## rock-salt HfC (space group Fm-3m)
PBEsol results
formation enthalpy: -1.0 eV atom⁻¹
experiment: formation enthalpy -219 kJ/mol, or -1.13 eV/atom (NaCl type)

## BeAl6O10 (beryllium hexaaluminate) (space group P2_1/c)
RPBE results
formation enthalpy: -2.8 eV atom⁻¹
experiment: BeAl6O10 (phase not stated): formation enthalpy -1342.6 kcal/mol (298 K)

## cubic Laves phase TaCo2
RPBE results
formation enthalpy: -0.2 eV atom⁻¹

## Ba2EuSbO6 (space group Fm-3m)
r2SCAN+rVV10 results
formation enthalpy: -2.8 eV atom⁻¹

## Pb2V2O5(SeO3)2 (space group P-1)
LDA results
formation enthalpy: -1.8 eV atom⁻¹

## Cu2MgSiS4 (space group Pmn21)
PBEsol results
formation enthalpy: -0.7 eV atom⁻¹

## Ba2BiInS5 (space group Cmc2_1)
MS2 results
formation enthalpy: -1.4 eV atom⁻¹

## pyrite-type manganese diselenide (space group Pa-3)
r²SCAN results
formation enthalpy: -0.6 eV atom⁻¹
experiment: formation enthalpy -180.5 kJ/mol, or -0.6236 eV/atom (single crystal, 298.15 K, recalculated from 630-760 K with estimated heat capacity, emf)

## ErPdBi (space group F-43m)
OFR2 results
formation enthalpy: -1.0 eV atom⁻¹

## BaZnOS (space group Cmcm)
RPBE results
formation enthalpy: -1.7 eV atom⁻¹

## antifluorite beryllium carbide
RPBE results
formation enthalpy: -0.2 eV atom⁻¹
experiment: formation enthalpy -116.97 kJ/mol, or -0.4041 eV/atom (298 K)

## scheelite-type BaWO4 (space group I41/a)
r2SCAN+D4 results
formation enthalpy: -2.9 eV atom⁻¹
experiment: formation enthalpy -407.7 kcal/mol (298 K)

## hexagonal perovskite Ba3MgSb2O9
r2SCAN+D3 results
formation enthalpy: -2.6 eV atom⁻¹

## CrB-type PrNi
B3LYP results
formation enthalpy: -0.4 eV atom⁻¹
experiment: formation enthalpy -56.2 kJ/mol (CrB type)

## monoclinic ZrO2 (space group P21/c)
rVV10 results
formation enthalpy: -3.7 eV atom⁻¹
experiment: formation enthalpy -263.04 kcal/mol (α, monoclinic, single crystal, 298.15 K)

## Cs2HfF6 (cesium hexafluorohafnate) (space group P-3m1)
PBEsol results
formation enthalpy: -3.4 eV atom⁻¹

## Ag3CuS2 (space group I41/amd)
vdW-DF2 results
formation enthalpy: -0.1 eV atom⁻¹

## ScCl3 (space group R-3)
PBE results
formation enthalpy: -2.2 eV atom⁻¹
experiment: formation enthalpy -922 kJ/mol, or -2.39 eV/atom (298 K)

## CaCl2-type calcium bromide (space group Pnnm)
r2SCAN-L results
formation enthalpy: -2.2 eV atom⁻¹
experiment: formation enthalpy -682.8 kJ/mol

## zinc-blende magnesium sulfide
SCAN results
formation enthalpy: -1.7 eV atom⁻¹
experiment: MgS (Fm-3m): formation enthalpy -345 kJ/mol (298 K, thermochemical tables)

## A15 trivanadium silicide
revPBE results
formation enthalpy: -0.5 eV atom⁻¹
experiment: formation enthalpy -150.62 kJ/mol (298 K)

## rock-salt cerium nitride
HSEsol results
formation enthalpy: -1.6 eV atom⁻¹
experiment: formation enthalpy -78 kcal/mol (298 K)

## LaRu4P12 (space group Im-3)
optB88-vdW results
formation enthalpy: -0.7 eV atom⁻¹

## Cs2ZnSn3Se8 (space group P212121)
HSE06 results
remark: it relaxed far from the starting structure
formation enthalpy: -0.8 eV atom⁻¹